When Ta2W3MoN6 in P3m1 (+1% biaxial strain in the (11-20) plane) is calculated with PET-OMat-S (machine-learned potential), the average volume per atom is 12 A^3/atom. We ran r2SCAN on InGaAlP3 in P3m1 (+1% biaxial strain in the (0001) plane) and found that its strain energy per atom is 2.384 meV per atom and its mean biaxial stress (tension positive) is 1.700 GPa. When Zn5S3Se2 in Cm is calculated with r2SCAN (remark: doubtful: it includes the strain energy of another functional's geometry), the formation energy is -0.9 eV per atom. We ran PET-OMAD-S (machine-learned potential) on GaBAs2 in No. 160 (under biaxial strain of -1.5% in the (0001) plane) and found that its strain energy per atom is 4.846 meV per atom and its mean biaxial stress (tension positive) is -2.868 GPa. When příbramite (copper antimony diselenide) (under biaxial strain of -3% in the (010) plane) is calculated with PBE, the average volume per atom is 24 A^3/atom. When NbWMo2S8 in No. 25 is calculated with vdW-DF-C09 (remark: doubtful: it includes the strain energy of another functional's geometry), the formation energy is -1.2 eV per atom. We ran MACE-MPA-0+D3(BJ) (machine-learned potential) on In2AlN3 in No. 156 (under biaxial strain of -2% in the (0001) plane) and found that its strain energy per atom is 8.726 meV per atom and its mean biaxial stress (tension positive) is -5.238 GPa. We ran revPBE on zinc-blende ZnS in F-43m and found that its calculated minimum direct band gap is 2.353 eV. Experiment gives it a band gap of 3.8 eV (sphalerite, p-type). When RbCeOSe in No. 25 is calculated with MACE-MPA-0 (machine-learned potential), the shear modulus (VRH average) is 10.68 GPa, the VRH-averaged elastic modulus E is 27.30 GPa, the VRH Poisson's ratio is 0.278, the longitudinal wave velocity of the polycrystalline aggregate is 2.954 km s⁻¹, the transverse wave speed cT in a polycrystalline solid is 1.639 km s⁻¹ and the Debye temperature ΘD from the average sound velocity is 168.7 K. We ran optB88-vdW on HfSe2 in Pa-3 and found that its formation energy is -1.1 eV per atom. We ran LDA on ScIn2GaN4 in No. 8 (under biaxial strain of -1% in the (001) plane) and found that its strain energy per atom is 2.053 meV per atom and its mean biaxial stress (tension positive) is -2.386 GPa. We ran HSE06 on cubic diamond (carbon) and found that its calculated band gap is 5.3 eV. In experiments on it, the band gap is 5.48 eV (diamond, 298 K). When Mg3Cd3S5Se in No. 156 (+6.75% [1-100]/[11-20] shear strain) is calculated with SevenNet-l3i5 (machine-learned potential), the strain energy per atom is 5.799 meV per atom and the shear stress τ is 1.103 GPa. When NbReS3Se in No. 156 is calculated with revTPSS, the density of states N(E) averaged over approximately EF ± 0.2 eV is 0.725 states/eV per atom. We ran r²SCAN+rVV10 on a sheet of PbSnSe3 (remark: doubtful) and found that its work function Φ is 6.1 eV. When HZO in No. 115 (under biaxial strain of -3% in the (100) plane) is calculated with PBEsol, the static dielectric constant ε0 is 66. Measurements on Hf0.5Zr0.5O2 (alloy, Pca21) find a static permittivity of 36 (10 nm film, 1 kHz, zero bias, oxygen-rich (10 s ozone dose), ferroelectric, small-signal capacitance). We ran RPBE on Mg7Nb in Fm-3m (remark: doubtful) and found that its density of states N(E) averaged over approximately EF ± 0.2 eV is 0.378 states/eV per atom. We ran PW91 on eta-Cu2In in No. 194 and found that its density of states N(E) averaged over approximately EF ± 0.2 eV is 0.180 states/eV per atom. When SiGe in No. 194 is calculated with r2SCAN (remark: doubtful: it includes the strain energy of another functional's geometry), the structural energy difference relative to the Cm form is 451.4 meV per atom. When MgZnO2 in No. 160 ((10-10) in-plane biaxial strain of +2%, no out-of-plane cell relaxation) is calculated with PBE, the mean distance to the closest neighbouring atom is 2.016 Å, the shortest Mg–X distance (X in the first shell) is 2.006 Å and the longest Mg–neighbour distance in the first coordination sphere is 2.025 Å. We ran MACE-MPA-0 (machine-learned potential) on ScIn2GaO6 in No. 146 (remark: without LO-TO splitting) and found that its maximum zone-center phonon frequency (no LO-TO splitting) is 597 cm^-1. We ran LDA on In2AlSb3 in No. 119 and found that its average volume per atom is 31 A^3/atom. When Pd3Ni5 in No. 6 (under biaxial strain of +1.2% in the (001) plane) is calculated with SevenNet-0 (machine-learned potential), the average volume per atom is 13 A^3/atom. When CsCl-type NiMn (external pressure of 10 GPa) is calculated with PBEsol, the lattice constant a is 2.822 Å, the density is 8.393 g/cm^3, the mean distance to the closest neighbouring atom is 2.444 Å, the shortest Mn–X distance (X in the first shell) is 2.444 Å, the longest Mn–neighbour distance in the first coordination sphere is 2.444 Å and the change in cell volume is -4.957 %. In the lab, NiMn (β, cubic, Pm-3m) at ambient pressure shows a = 2.97 Å (powder, precipitate isolated from aged Fe-Ni-Mn martensite, X-ray diffraction). We ran MACE-MPA-0 (machine-learned potential) on GaAl2Sb3 in No. 119 (+0.5% strain applied along the [001] axis) and found that its strain energy per atom is 0.105 meV per atom and its σ (uniaxial, tension positive) is 0.225 GPa. We ran SevenNet-l3i5 (machine-learned potential) on Fe3Co3Pd2Ni4 in No. 8 (remark: without LO-TO splitting) and found that its maximum zone-center phonon frequency (no LO-TO splitting) is 327 cm^-1. We ran PET-OMat-S (machine-learned potential) on TaW2N3 in No. 187 and found that its shear modulus (VRH average) is 147.8 GPa, its VRH-averaged elastic modulus E is 387.5 GPa, its elastic stiffness coefficient c11 is 585.6 GPa, its elastic stiffness coefficient c12 is 189.6 GPa, its elastic stiffness coefficient c13 is 240.7 GPa and its elastic stiffness coefficient c33 is 562.3 GPa. We ran PET-OMAD-S (machine-learned potential) on Ta2WMo2C5 in No. 156 and found that its bulk modulus B0 is 310 GPa. We ran PBEsol on KSc2CuO4 in No. 12 (external pressure of 8 GPa) and found that its average volume per atom is 12 A^3/atom. When Hf2Ti3NbN6 in No. 8 is calculated with PBEsol, the density of states N(E) averaged over approximately EF ± 0.4 eV is 0.373 states/eV per atom. We ran r2SCAN on tantalum digermanide in No. 139 and found that its frequency of the lowest Γ-point optical mode (negative values denote imaginary frequencies) is 163.1 cm^-1. We ran PET-OMat-S (machine-learned potential) on NbNi3 in No. 139 (external pressure of 6 GPa) and found that its average volume per atom is 12 A^3/atom. In the lab, NbNi3 (I4/mmm) at ambient pressure shows a volume of 12.14 Å³/atom (diffraction).